Simulation summary

TaMo3S8 (Imm2) by r2SCAN+D3(BJ) -> calculated band gap 0.00 eV
ZnHgMgO₃ (Cm, No. 8), under 8 GPa by DFT-PBEsol -> lattice constant a 11.02 Å, lattice constant b 3.236 Å, lattice constant c 4.712 Å, density 7.381 g/cm³, mean distance to the nearest neighbour 1.971 Å, mean distance from the Hg site to its 4 nearest neighbours 2.233 Å
AlGaInAs₃ (P3m1, No. 156), fixed InGaAlP₃ cell by DFT-HSE06 -> calculated smallest direct gap 1.408 eV
Ga2B3N3As2 (Cm) by DFT-PBE -> hole mass (harmonic mean over directions) 0.258 m_e
ZrS₂ (P-3m1, No. 164) by PBE+D3(BJ) -> density 3.946 g/cm³, mean distance to the nearest neighbour 2.557 Å, lattice constant a 3.634 Å, lattice constant c 5.716 Å, mean distance from the S site to its 3 nearest neighbours 2.557 Å [experiment: density 3.87 g/cm³ (C6 (CdI2 type), 298 K), a = 3.68, c = 5.85 Å (CdI2 type)]
bixbyite Sc₂O₃, +2.25% [001]/[110] shear strain by DFT-PBE -> mean distance to the nearest neighbour 2.096 Å, shortest distance from Sc to its first shell of neighbours 2.077 Å, longest distance from Sc to its first shell of neighbours 2.192 Å
Sn₂PbBaO₆ (P4/mmm, No. 123) by DFT-HSE06 -> calculated band gap 2.93 eV
Al2SeS (P-6m2), -2.25% biaxial strain in the (0001) plane, other dimensions held by PET-OMAD-S+D3(BJ) (machine-learned potential) (remark: without LO-TO splitting) -> highest zone-center phonon frequency 500 cm⁻¹
NiAs-type PtSb (P63/mmc), +1% biaxial strain in the (0001) plane by PET-OMAD-S (machine-learned potential) -> volume 20.8 Å³ per atom [experiment: unstrained PtSb (P63/mmc): volume 20.20 Å³/atom (diffraction)]
HfZr5Ti4Si6 (Amm2) by DFT-PBE -> longest distance from Si to its first shell of neighbours 3.101 Å
ZrPbO₃ (Pnma, No. 62) by MACE-MPA-0 (machine-learned potential) (remark: doubtful) -> volume 14.6 Å³ per atom [experiment: ZrPbO3 (Pbam): volume 14.27 Å³/atom (100 K, diffraction)]
GaCo₄Ge₃ (Pmc2₁, No. 26) by DFT-PBE -> density of states within about 0.4 eV of the Fermi level 0.842 states/eV per atom